Computed values

RbLaO2 (R-3m) | PBEsol | V/N: 19.3 A^3/atom [expt.: volume = 19.82 Å³/atom (diffraction)]
AgAuSn2 (P-3m1, #164) | MACE-MPA-0 (machine-learned potential) | ΔE_f: -0.10 eV per atom